Computed values

Within PBE, B8 Cr1 W1 (space group #12) is found to have a formation energy of -0.2 eV per atom.

Within MACE-MPA-0 (machine-learned potential), Bi1 Li1 O7 V2 (space group #5) (-0.8% uniaxial deformation along [001]) is found to have a strain-induced change in total energy of 0.208 meV per atom and a σ (uniaxial, tension positive) of -0.555 GPa.

Cu1 Ir1 (space group #187) was studied in PBEsol, where its electronic density of states near the Fermi level (within about 0.2 eV) equals 1.188 states/eV per atom and its average vF equals 3.035 10⁵ m/s.

MnFePtCo (space group P4mm) was studied in PBEsol, where its electronic density of states near the Fermi level (within about 0.2 eV) equals 0.793 states/eV per atom, its average vF equals 2.967 10⁵ m/s, its spin polarization around the Fermi energy equals -41.06 % and its largest on-site spin moment equals 3.289 μ_B.

tausonite (SrTiO3) (+2% strain along the [001] axis, no transverse cell relaxation) was studied in PBE (remark: doubtful), where its hole effective mass mh* harmonically averaged over directions equals 1.225 mₑ.

Eu1 Hf1 K1 Nb1 O6 (space group #131) was studied in PBEsol, where its magnetic moment per atom equals 0.7 Bohr magnetons per atom.

Within MS2, a free-standing 2D crystal of S2 Ta1 (+2% in-plane biaxial strain) is found to have an E_vac − EF of 5.2 eV.

Within PBEsol, cristobalite-type GeO2 (space group #92) is found to have a lowest optical phonon frequency at Γ (imaginary shown as negative) of 71.49 1/cm, a one-third of the trace of the high-frequency dielectric tensor of 2.960, a polarization-averaged long-wavelength refractive index of 1.720 and a birefringence Δn (ne − no) of -0.008. In the lab, GeO2 (P42/mnm) shows an electronic permittivity of 4.4 (along c). In the lab, GeO2 (hexagonal, P3121) shows a size of the birefringence of 0.04. In the lab, GeO2 (quartz, P3121) shows a refractive index of 1.735.

Within PBEsol, TiSiC2 (space group P3m1) (+0.8% biaxial strain in the (11-20) plane) is found to have an atomic volume of 12 Å3/atom.

Within SevenNet-l3i5 (machine-learned potential), Hf1 Nb1 Si8 Ti2 (space group #38) is found to have a K0 of 149 GPa.

Within MEAM (force field), Ni3 Pd1 (space group #59) is found to have a θD^el of 405.9 K.

S4 Ta3 (space group #176) was studied in revPBE (remark: doubtful), where its electronic density of states near the Fermi level (within about 0.4 eV) equals 0.354 states/eV per atom.

Ge2 O6 Sc1 Ta1 (space group #25) was studied in PBEsol, where its formation energy equals -2.3 eV per atom.

Within PBEsol, Ge1 Li4 O4 (space group #63) is found to have an atomic volume of 10 Å3/atom. Experiment gives Ge1 Li4 O4 (Cmcm) a volume of 9.60 Å³/atom (diffraction).

Al1 N1 was studied in PBE+D3, where its one-third of the trace of the high-frequency dielectric tensor equals 4.554, its polarization-averaged long-wavelength refractive index equals 2.134 and its birefringence Δn (ne − no) equals 0.051. Measurements on Al1 N1 (P63mc) find an electronic permittivity of 4.6 and a refractive index of 2.19 (at 589 nm).

CaGeO3 (space group Pnma) (on the lattice of CaHfO3) was studied in LDA, where its hole effective mass mh* harmonically averaged over directions equals 2.323 mₑ.